GaBNSb (space group #156), +1.8% shear strain between [11-20] and [1-100] by PBEsol → mean distance to the nearest neighbour 1.853 Å, shortest distance from B to its first shell of neighbours 1.555 Å, longest distance from B to its first shell of neighbours 1.555 Å
Cu2AlGaO4 (space group P-3m1) by PBE → computed band gap 1.20 eV; vs lab value: CuAl0.5Ga0.5O2 (alloy, R-3m): band gap 2.84 eV (optical absorption)